Compound  Symmetry  System  measured  Functional  Remark  Highest Γ-point phonon frequency [cm^-1]
In2SeS  -  sheet, +2.4% biaxial strain in its plane  -  PBE  without LO-TO splitting  245
wurtzite GaAs  P63mc  -  GaAs (P63mc): highest zone-centre phonon 267 cm⁻¹ (nanostructure, Raman scattering at room temperature)  PET-OMAD-S (machine-learned potential)  without LO-TO splitting  254
ZrTi3Si4  Pm  -  -  PET-OMat-S (machine-learned potential)  without LO-TO splitting  428
B2 AuZn  Pm-3m, no. 221  -  -  rVV10  without LO-TO splitting  127
rock-salt NaF  -  -  highest zone-centre phonon 250.5 cm⁻¹  PBE  doubtful; without LO-TO splitting  237
rock-salt WC  -  -  -  PBE  without LO-TO splitting  406
cubic KNbH3  Pm-3m, no. 221  biaxially strained by +1% in the (111) plane  -  PBEsol  without LO-TO splitting  1396
Ba2PbTi3O9  P-3m1  -  -  MACE-MPA-0+D3(BJ) (machine-learned potential)  without LO-TO splitting  740
trigonal ZrTaAlC  P-3m1, no. 164  -  -  PET-OMat-S (machine-learned potential)  without LO-TO splitting  636
orthorhombic Ga3PAs2  Imm2, no. 44  -  -  PBEsol  without LO-TO splitting  354
L12 VPd3  -  -  -  MACE-MPA-0 (machine-learned potential)  without LO-TO splitting  213
tetragonal NbP  I4_1md, no. 109  -  highest zone-centre phonon 389.2 cm⁻¹ (non-centrosymmetric body-centred tetragonal (NbAs type), single crystal, 300 K, polarized micro-Raman)  PET-MAD-S 1.6+D3(BJ) (machine-learned potential)  without LO-TO splitting  372
InScN2  P-4m2  -0.5% biaxial strain in the (001) plane  -  PBEsol  without LO-TO splitting  593
monoclinic Co2Ni2PtSi3  Pm, no. 6  -  -  SevenNet-l3i5 (machine-learned potential)  doubtful: it relaxed to a cell whose proportions differ from the given one's by over 8%; without LO-TO splitting  443
tetragonal HfO2  P4_2/nmc, no. 137  +1.6% uniaxial deformation along [100]  unstrained HfO2 (P21/c): highest zone-centre phonon 773 cm⁻¹ (Raman scattering)  PBEsol  without LO-TO splitting  660
hexagonal KSrCO3F  P-6m2, no. 187  +4.5% uniaxial deformation along [0001]  -  PBEsol  without LO-TO splitting  1431
Mo2VN3  P-6  -  -  PET-OMat-S (machine-learned potential)  without LO-TO splitting  647
LiBr  -  freestanding sheet, +3.2% equibiaxial in-plane strain  -  PBEsol  without LO-TO splitting  331
hexagonal ScVPSb  P6_3mc, no. 186  -  -  PET-MAD-S 1.6 (machine-learned potential)  without LO-TO splitting  390
trigonal ordered CdS0.5Se0.5  P3m1, no. 156  biaxially strained by -1.5% in the (0001) plane  -  Stillinger-Weber (force field)  without LO-TO splitting  370
rhombohedral ordered Sn0.2Ge0.1Si0.7  R3m, no. 160  -  -  PET-OMAD-S (machine-learned potential)  without LO-TO splitting  472
trigonal K2PtC2  P-3m1, no. 164  biaxially strained by +4.5% in the (11-20) plane  unstrained K2PtC2 (P-3m1): highest zone-centre phonon 1840 cm⁻¹ (powder, Raman)  PBEsol  without LO-TO splitting  1690
B11 TiAg  P4/nmm  +1.5% uniaxial strain along [100]  -  EAM (force field)  without LO-TO splitting  258
orthorhombic SiSe2  -  biaxially strained by -0.75% in the (001) plane  unstrained SiSe2 (bulk chain structure of edge-sharing tetrahedra, Ibam): highest zone-centre phonon 515 cm⁻¹ (Raman)  r²SCAN+D3(BJ)  without LO-TO splitting  508
monoclinic Co10Rh5Ni  Pm, no. 6  -  -  PET-OMat-S (machine-learned potential)  without LO-TO splitting  267
infinite-layer CaCoO2  P4/mmm, no. 123  -  -  PBE  without LO-TO splitting  600
wurtzite-derived beta-CuGaO2  -  biaxially strained by -1% in the (100) plane  unstrained CuGaO2 (rhombohedral delafossite, R-3m): highest zone-centre phonon 729 cm⁻¹ (Raman spectroscopy)  PBEsol  without LO-TO splitting  684
rhombohedral Rb2BiPb3  R-3m, no. 166  -  -  revPBE  without LO-TO splitting  78
trigonal Lu2AlN3  P-3m1, no. 164  at p = 3 GPa  -  SevenNet-l3i5 (machine-learned potential)  without LO-TO splitting  701
hexagonal Au2HgSn  P-6m2, no. 187  -  -  MACE-MPA-0 (machine-learned potential)  without LO-TO splitting  142
tetragonal CoPtGeSi  P4mm, no. 99  -  -  PET-OMat-S (machine-learned potential)  without LO-TO splitting  370
YNbO4  Cmmm  -  YNbO4 (M fergusonite (monoclinic), C2/c): highest zone-centre phonon 832 cm⁻¹ (Raman-active modes only, Raman spectroscopy)  MACE-MPA-0 (machine-learned potential)  without LO-TO splitting  742